First-principles data

| Compound | Space group | System | Theory | Remark | Result | experiment |
|---|---|---|---|---|---|---|
| CuGaSTe | Pm, #6 | two-dimensional crystal, 1 layer thick | LDA | doubtful | work function 5.1 eV | - |
| Sr2CoNiO5 | P4/mmm | - | PBEsol | doubtful: it includes the strain energy of another functional's geometry | formation enthalpy -1.8 eV per atom | - |
| Si3Ge2Sn | P3m1, #156 | - | PET-OMAD-S (machine-learned potential) | - | formation enthalpy 0.1 eV per atom | - |
| In2Al2P3As | Pm, #6 | point defect Te_As, 1 of 4 replaced | PBEsol | doubtful | substitution energy 0.9 eV | - |
| Sn | P6_3/mmc, #194 | - | PET-OMAD-S (machine-learned potential) | - | volume 35 Å³ per atom | Sn (I41/amd): volume = 27.05 Å³/atom (diffraction) |
| PtCuAl4 | P4/mmm | (101) surface, 13.4 Å film | PBEsol | - | γ_surf 1.3 J m-2 | - |
| InGaAsBi | R3m | - | PET-OMAD-S (machine-learned potential) | - | volume 30 Å³ per atom | - |
| potassium gadolinium oxide KGdO2 | R-3m, #166 | (11-20) face, film thickness 5.2 Å | PBEsol | - | E_vac − E_VBM 3.1 eV | - |
| Hf2ZrSiO8 | I-4 | - | PBE0 | doubtful: it includes the strain energy of another functional's geometry | ΔH_mix relative to HfSiO4 (I41/a) and HfZrO4 (I41/a) 1.102 meV atom⁻¹ | - |
| D022 TaAl3 | I4/mmm | Zn substituting for Al (site 1 of 2), 6.67% Zn | LDA | - | DOS near E_F (about ±0.4 eV) 0.212 states/eV per atom | - |
| gallium scandium nitride GaSc5N6 | Pm, #6 | - | PBEsol | - | theoretical largest spacing between adjacent energy levels near the Fermi level 0.661 eV; theoretical energy separation between the highest filled and lowest empty states 0.661 eV | - |
| (11-20) TiSiC2 surface | P6_3mc, #186 | film thickness 4.8 Å | PBE | - | γ_surf 1.9 J m-2 | - |